DFT results

a Pd2CaSiP(100) slab (space group I4mm, No. 107) (6.2 Å thick film) was studied in r2SCAN meta-GGA, where its surface energy equals 1.19 J m-2.
Within r²SCAN+SOC, a neutral Au antisite on the Zn site (site 3 of 4) in Zn8AuMg3 (space group Cm, No. 8) (36 atoms/cell) is found to have a density of states within about 0.4 eV of the Fermi energy of 0.225 states/eV per atom.
Within r2SCAN meta-GGA, a neutral Al antisite on the Au site in Al2AuZr (space group P4/mmm, No. 123) (32-atom simulation cell, with respect to the elemental phases) is found to have a defect formation energy of -0.12 eV.
Within r²SCAN+D3(BJ), a Zn atom occupying a Mo lattice site in wolframite-type magnesium molybdate (1-in-4 replacement) (remark: doubtful: it includes the strain energy of another functional's geometry) is found to have a substitution energy E_sub of 10.05 eV.
A neutral vacancy on the In sublattice in InIr2Sc (space group Fm-3m, No. 225) (32 atoms/cell) was studied in HSE06 hybrid DFT (remark: doubtful: the average over energy may be far from the value at the Fermi level itself, and can even change the other way), where its density of states within about 0.4 eV of the Fermi energy equals 0.219 states/eV per atom.
Within HSEsol, an ultrathin sheet of SnSSe (space group P2/m, No. 10) (number of layers: 1) is found to have a computed band gap of 1.72 eV. When SnSSe (alloy, P-3m1) is measured, the band gap is 1.59 eV (nanostructure, diffuse reflectance).
Within HSE06 hybrid DFT, a Mg atom occupying a Pb lattice site in altaite (lead(II) telluride) (1-in-16 replacement) is found to have a substitution energy E_sub of -0.73 eV.
La4YIn5 (space group P4/mmm) was studied in PET-OMat-S (machine-learned potential), where its Voigt–Reuss–Hill shear modulus equals 16.91 GPa, its VRH Young's modulus equals 45.46 GPa, its elastic constant C11 equals 53.72 GPa, its elastic constant C12 equals 46.17 GPa, its elastic constant C13 equals 44.86 GPa and its elastic constant C33 equals 59.34 GPa.
InPd6Cr (space group P4/mmm, No. 123) was studied in DFT (PBEsol), where its density of states within about 0.4 eV of the Fermi energy equals 0.934 states/eV per atom and its highest spin moment of any atom equals 2.791 μ_B.
A Br atom occupying a Cl lattice site in CrNa3Cl6 (space group P-31c, No. 163) (1-in-24 replacement) was studied in r²SCAN+rVV10 (remark: doubtful: it includes the strain energy of another functional's geometry), where its substitution energy E_sub equals 0.44 eV.
a GaMnInF6(11-20) slab (space group P312, No. 149) (5.4 Å thick film) was studied in HSE06 hybrid DFT, where its electron affinity (EA) equals 2.00 eV.
Ir2AuZn3 (space group P4/mmm) was studied in DFT (PBEsol), where its lowest optical phonon frequency at Γ (imaginary shown as negative) equals 77.56 cm⁻¹.
Within HSE06 hybrid DFT, a TiRb2Br4I2(110) slab (space group C2/m, No. 12) (12.4 Å thick film) is found to have a computed Eg^dir of 2.425 eV.
An Ag atom occupying a Sn lattice site in a sheet of SnAt2 (1-in-12 replacement) was studied in r2SCAN meta-GGA, where its work function φ equals 5.59 eV.
Within BEEF-vdW, a neutral Ba vacancy in Ba2SnBi2 (space group P4/mbm) (30-atom cell, from the pure elements) (remark: doubtful: it includes the strain energy of another functional's geometry) is found to have a defect formation energy of 2.23 eV.
pyrite palladium diselenide was studied in r2SCAN meta-GGA, where its polycrystalline Poisson's ratio ν (Hill average) equals 0.419, its longitudinal sound speed in the polycrystalline material equals 3.933 km/s, its polycrystalline transverse sound velocity equals 1.466 km/s and its θD from the mean sound velocity equals 181.9 K.